Calculated properties

vacancy-ordered double perovskite cesium hexachlorostannate, (110)-oriented surface, 3.7 Å thick layer by r2SCAN meta-GGA => ionization energy 7.29 eV
trigonal SnGe2S3Se3 (space group P31m), free-standing 2D crystal, 3-layer-thick film by HSE06@PBE (remark: doubtful: the smearing may have much effect on the result) => ionization energy 5.95 eV
sphalerite (zinc sulfide), (110)-oriented surface, 7.7 Å thick layer by HSE06@PBE => ionization energy 6.93 eV; vs experiment: ionisation energy 7.5 eV ((110) face, photoemission)
monoclinic ordered Hf0.5Zr0.5O2 (space group P21/m), (001)-oriented surface, 21.4 Å thick layer by GGA-PBEsol (remark: doubtful: the cells may differ in a second way, such as a distortion that only some of them made, so their differences needn't come from the stated change) => ionization energy 5.76 eV
rhombohedral ordered Ga0.2Al0.8P (space group R3m), (11-20)-oriented surface, 5.8 Å thick layer by GGA-PBE => ionization energy 5.58 eV
trigonal ordered Si0.5Ge0.25Sn0.25 (space group P3m1), (11-20)-oriented surface, 8.2-Å-thick slab passivated with hydrogen by GGA-PBE => ionization energy 4.77 eV
zinc-blende SiGe (space group F-43m), (110) surface, 9.8 Å film, hydrogen-capped by HSE06@PBE => ionization energy 4.83 eV
w-BN (space group P63mc), (10-10) surface, 13.2 Å film by GGA-PBE => ionization energy 6.58 eV